hexagonal Rh3CeB2 (P6/mmm, No. 191), (10-11) surface | r²SCAN | surface energy γ 1.74 J/m2
orthorhombic NbTaB (Cmcm, No. 63) | r²SCAN | mass density 11.53 g cm⁻³ | energy relative to competing phases 34 meV atom⁻¹ | E_coh 7.40 eV per atom | DOS at E_F 0.50 per eV per atom
AuAl31O48 (R3) | PBE0 | ΔH_f -3.03 eV per atom
monoclinic La6Zn2O12 (Cm, No. 8), (110) surface | r²SCAN | surface energy γ 0.97 J/m2
orthorhombic Ir3Ta2B5 (Imm2, No. 44) | r²SCAN | mean atomic volume 11.0 Å³ per atom
rhombohedral CdHgTeS (R3m, No. 160), hydrogen in an interstitial position | a hydrogen-like model (on r²SCAN+rVV10's band mass) (remark: a hydrogen-like estimate) | depth of the defect donor level from the conduction band edge (HSE06 hybrid functional) 0.01 eV | deepest defect level from the nearest band edge (HSE06) 0.01 eV
rhombohedral ZnCa4O5 (R-3m, No. 166) | r²SCAN+rVV10 | mass density 3.99 g cm⁻³ | energy relative to competing phases 48 meV atom⁻¹ | E_coh 5.39 eV per atom
monoclinic SrBaSiS4 (P21/c, No. 14) | r²SCAN | K_0 40 GPa
tetragonal CrTa2B2 (P4/mbm, No. 127) | r²SCAN | elongation of the Wulff shape 1 | Wulff shape flatness 1 | surface area fraction of the dominant form on the equilibrium crystal shape 42 % | mean specific surface energy of the Wulff polyhedron 3.737 J/m2 | E_f of a 5 nm nanoparticle -0.399 eV per atom | equilibrium crystal shape (ECS) sphericity Ψ 0.96
spinel CdEr2S4, (100) surface | band alignment in G0W0 (on r²SCAN's bands) (remark: 4f levels left out) | G0W0 ionization potential 6.98 eV | G0W0 electron affinity 4.23 eV | E_CBM − E(H⁺/H₂) at pH 7 (G0W0, vacuum energy scale) -0.20 eV | depth of the G₀W₀ valence band maximum below the water oxidation level at pH 7 1.72 eV | limiting overpotential available for splitting neutral water at the most stable facet from one-shot GW -0.20 eV
BiAlSe3 (Cmc21) | G0W0 with spin-orbit coupling | calculated band gap E_g 1.91 eV
tetragonal Bi3O2Se3 (I4/mmm, No. 139), fluorine incorporated on the selenium sublattice | the study of a defect in DD-RSH-CAM (with r²SCAN+rVV10's lattice and size correction) | E_A − E_VBM of the defect (DD-RSH-CAM) 0.10 eV | DD-RSH-CAM depth of the defect's deepest level from the nearer band edge 0.10 eV
chalcopyrite SnCdSb2 | evGW0 | calculated band gap E_g 0.30 eV
monoclinic HfGa24Si5O48 (P2/m, No. 10), (101) surface | r²SCAN | surface energy γ 0.85 J/m2
monoclinic Mn3Ge5Br16 (Cm, No. 8), neutral vacancy on the germanium sublattice, Ge-rich | r²SCAN | energy of formation 0.90 eV
Ti3WC4 (R-3m) | r²SCAN+rVV10 | calculated band gap E_g 0.00 eV
trigonal thallous tungstate (Tl2WO4) (P-3m1, No. 164) | HSE | calculated band gap E_g 4.43 eV
MoN2 (P-6m2), P on N's site | the study of a defect (r²SCAN, against HSE06's band edges) | energy of formation of the defect with the Fermi energy at the gap centre, in the growth limit that favours it 2.68 eV
monoclinic Ti4Ge3Si (P21/m, No. 11) | r²SCAN | shear modulus of elasticity 85 GPa | elastic modulus 212 GPa
spinel Sc2MgTe4 | r²SCAN+rVV10 | mass density 4.74 g cm⁻³ | energy relative to competing phases 8 meV atom⁻¹ | E_coh 4.21 eV per atom
orthorhombic MoBa3N4 (Pbca, No. 61) | HSE | magnetization M 0.00 μ_B/atom
cubic silicon dicarbodiimide (Si(CN2)2) (Pn-3m, No. 224) | r²SCAN+rVV10 | ΔH_f -0.21 eV per atom
monoclinic praseodymium orthoniobate | r²SCAN | mass density 6.03 g cm⁻³ | energy relative to competing phases -96 meV atom⁻¹
Fe3Al (Fm-3m), (110) surface | BEEF-vdW, on RPBE's structures | BEEF-vdW oxygen adsorption energy E_ads -1.05 eV | BEEF-vdW nitrogen adsorption energy E_ads -0.93 eV | E_ads(N) − E_ads(O) (BEEF-vdW) 0.12 eV
orthorhombic Ga9Ni2Sc3 (Immm, No. 71) | r²SCAN+rVV10 | K_0 101 GPa
trigonal Nb6TlSe8 (P-3, No. 147) | r²SCAN+rVV10 | ΔH_f -0.99 eV per atom
Pd2Si (P-62m) | r²SCAN | mass density 9.44 g cm⁻³ | energy relative to competing phases -103 meV atom⁻¹ | E_coh 4.97 eV per atom | DOS at E_F 0.20 per eV per atom [experiment: density = 9.589 g/cm³ (Fe2P type, X-ray density)]
Ca6N2Te3 (R-3c) | an estimate of Ce³⁺'s light (PBEsol ΔSCF and a learned potential's force constants) | predicted Stokes shift ΔS of the Ce³⁺ activator 0.63 eV | estimated bandwidth of each component of the Ce³⁺ emission doublet at 300 K 315 meV
tetragonal SnInCuS4 (P4122, No. 91), (001) surface | r²SCAN | surface energy γ 0.40 J/m2
NdScSn (I4/mmm) | r²SCAN | shear modulus of elasticity 40 GPa | elastic modulus 99 GPa
orthorhombic Hf3MgN4 (Cmmm, No. 65), (021) surface | the study of adsorption in HSE06+D4 (starting from r²SCAN's structures) | ΔE_H* (HSE06+D4) -0.36 eV | ΔE_Cl* (HSE06+D4) -2.47 eV | hydrogen adsorption energy minus chlorine adsorption energy using HSE06 with the D4 dispersion correction 2.11 eV
dolomite calcium magnesium dicarbonate | r²SCAN+U (on a learned potential's structures, which DFT didn't relax again where its forces were small, with any size correction from that potential's own relaxations) | interstitial Cu migration barrier along the lowest-energy path 0.323 eV